{"compound": "Ta3VC2", "space_group": "P63/mmc, No. 194", "method": "DFT (PBE)", "net magnetization [μ_B/atom]": 0.2}
{"compound": "RbCuFeF6", "space_group": "C2/c", "method": "DFT (r2SCAN)", "net magnetization [μ_B/atom]": 0.0}
{"compound": "hcp Co", "space_group": "P63/mmc", "measured": "saturation moment per atom 1.74 μB", "method": "vdW-DF", "net magnetization [μ_B/atom]": 1.6}
{"compound": "MgFeO3", "space_group": "R-3, No. 148", "method": "DFT (LDA)", "net magnetization [μ_B/atom]": 0.4}
{"compound": "MnFePtCo", "space_group": "P4mm, No. 99", "system": "-1.5% uniaxial deformation along [001]", "method": "DFT (PBEsol)", "net magnetization [μ_B/atom]": 2.1}
{"compound": "CdMnO2", "space_group": "R-3m, No. 166", "system": "(0001)-plane biaxial strain: +1.2%", "method": "DFT (r2SCAN)", "net magnetization [μ_B/atom]": 1.2}
{"compound": "nickel stannate", "space_group": "R-3, No. 148", "method": "TASK", "net magnetization [μ_B/atom]": 0.0}
{"compound": "MoReSSe3", "space_group": "P3m1", "method": "PBE+D3(BJ)", "net magnetization [μ_B/atom]": 0.0}
{"compound": "NbCr3C4", "space_group": "Pmmm", "method": "DFT (PBE)", "net magnetization [μ_B/atom]": 0.5}
{"compound": "paramelaconite (Cu4O3)", "system": "(001)-plane biaxial strain: -1.5%", "method": "DFT (PBE)", "net magnetization [μ_B/atom]": 0.1}
{"compound": "CrFeCo2P2", "space_group": "P-62m, No. 189", "method": "DFT (PBEsol)", "net magnetization [μ_B/atom]": 0.6}
{"compound": "CoCu", "space_group": "P-6m2, No. 187", "method": "r2SCAN+rVV10", "net magnetization [μ_B/atom]": 0.9}
{"compound": "V3Mn3Sn2", "space_group": "Pm, No. 6", "system": "at 7.5 GPa", "method": "AM05", "net magnetization [μ_B/atom]": 0.4}
{"compound": "EuBi3", "space_group": "P4/mmm, No. 123", "method": "AM05+U", "net magnetization [μ_B/atom]": 0.0}
{"compound": "WMn2Al", "space_group": "Fm-3m, No. 225", "method": "DFT (r2SCAN)", "net magnetization [μ_B/atom]": 1.1}
{"compound": "VCoP2S6", "space_group": "C2, No. 5", "method": "DFT (PBE)", "net magnetization [μ_B/atom]": 0.0}
{"compound": "K5Mn2FeO6", "space_group": "I-42d, No. 122", "method": "DFT (r2SCAN)", "net magnetization [μ_B/atom]": 0.4}
{"compound": "CrNb3S6", "space_group": "P6322, No. 182", "system": "FM ordering", "measured": "CrNb3S6 (sqrt3 x sqrt3 Cr-intercalated 2H-NbS2, P6322): saturation moment per atom 0.268 μB (single crystal, 2 K, M(H) magnetometry)", "method": "DFT (LDA)", "net magnetization [μ_B/atom]": 0.0}
{"compound": "La2VFe16", "space_group": "R3m, No. 160", "method": "DFT (PBE)", "net magnetization [μ_B/atom]": 1.8}
{"compound": "Pb2RuTaO6", "space_group": "P4/mmm, No. 123", "system": "+2% strain along [001], no Poisson relaxation", "method": "DFT (PBEsol)", "net magnetization [μ_B/atom]": 0.1}
{"compound": "CoPt2NiAl4", "space_group": "I4mm, No. 107", "method": "r2SCAN+rVV10", "net magnetization [μ_B/atom]": 0.1}
{"compound": "CsRb2V3O6", "space_group": "P1, No. 1", "method": "PBE+U", "net magnetization [μ_B/atom]": 0.0}
{"compound": "CoPdB", "space_group": "Fdd2, No. 43", "method": "DFT (PBE)", "net magnetization [μ_B/atom]": 0.0}
{"compound": "CrMoO6", "space_group": "P4/mmm, No. 123", "method": "DFT (PBE)", "net magnetization [μ_B/atom]": 0.0}